First-principles data

compound, space group, observed, functional, result
Th2FeS5, No. 15, -, r²SCAN, magnetic moment 0.00 Bohr magnetons per atom
Ir3NiGd2Si4, No. 115, -, r²SCAN, volumetric mass density 10.85 g/cm³; energy above the convex hull of competing phases 19 meV/atom; cohesive energy E_c 6.33 eV atom⁻¹; DOS at the Fermi level 0.34 per eV per atom
RuNiK2O6, No. 225, -, r2SCAN+rVV10, formation energy per atom -1.21 eV atom⁻¹
NbO2, No. 71, NbO2 (I41/a): volume 11.59 Å³/atom (diffraction), r²SCAN, average volume per atom 13.3 Å³/atom
NbOI2, No. 5, -, rev-vdW-DF2, volumetric mass density 5.56 g/cm³; energy above the convex hull of competing phases -35 meV/atom
CeSiO4, No. 141, -, r²SCAN, volumetric mass density 5.06 g/cm³; energy above the convex hull of competing phases 22 meV/atom; cohesive energy E_c 6.68 eV atom⁻¹
D022-GaMn3, -, "density 7184 kg/m³, or 7.184 g/cm³ (tetragonal, 300 K, from X-ray cell)", r²SCAN, volumetric mass density 7.31 g/cm³; energy above the convex hull of competing phases -55 meV/atom; cohesive energy E_c 3.30 eV atom⁻¹; DOS at the Fermi level 0.52 per eV per atom
Cu2MgLa, No. 194, -, GGA-PBE, volumetric mass density 5.72 g/cm³; energy above the convex hull of competing phases 3 meV/atom; cohesive energy E_c 3.38 eV atom⁻¹; DOS at the Fermi level 0.84 per eV per atom